Crystal	Space group	Case	Functional	Result	lab value
CoNiGa₂Ge	P3m1	-	DFT (PBEsol)	bulk modulus 142 GPa	-
CaSiF6	P63/m	-	r2SCAN+U, scaled to measurement	energy of Mn²⁺'s emission from r2SCAN+U 2.45 eV	-
ZnAl₂SnP₄	I4̄2m	-	HSE06 hybrid DFT	calculated band gap 2.0 eV	-
TlInS₂	R3̄m	-	HSE06 hybrid DFT	calculated least direct gap 1.87 eV; calculated band gap with spin-orbit coupling 1.21 eV	TlInS2 (C2/c): band gap 2.2 eV (indirect); TlInS2 (monoclinic layered, C2/c): smallest direct gap 2.28 eV (300 K, optical measurements)
FeCo₄Ge	Cmme	-	r2SCAN meta-GGA	volume 11 Å³/atom	-
PbBi₂Ta₂O₉	Cmc2₁	-	HSE06 hybrid DFT	calculated least direct gap 4.00 eV	-
TbLu₃Br₆	C2/m	-	r2SCAN+rVV10	bulk modulus 21 GPa	-
Cs2Pb2O3	P-1	-	HSE06 hybrid DFT	volume 35 Å³/atom	-
ordered MgTe₀.₅Se₀.₅	P6̄m2	-	r2SCAN+rVV10	energy of formation -1.2 eV/atom	-
Ta₁₃Sn₂C₁₂	R3̄m	-	r2SCAN meta-GGA	net moment 0.0 μB/atom	-
MoFeAs2	P21/m	(101) surface, slab: large	RPBE	adsorption energy of H by RPBE -0.14 eV; adsorption energy of Cl by RPBE -0.60 eV; adsorption energy of H less that of Cl by RPBE 0.46 eV	-
LiSr₃NH₄	I4/mcm	-	r2SCAN meta-GGA	bulk modulus 44 GPa	-
Ca5Pd24Ag3	Cmm2	interstitial B	r2SCAN meta-GGA	volume that one added B atom takes up 8.0 Å³; change of the cell's net moment with one B atom added 0.00 μB	-
LaCu15Zn8BeGe7S32	P1	-	B3LYP	calculated band gap 1.7 eV	-
La₂Ru	I4/mmm	-	r2SCAN+rVV10	calculated band gap 0.0 eV	-
Eu₄Hf₁₃N₂₁	C2/m	-	r2SCAN meta-GGA	energy of formation -1.8 eV/atom	-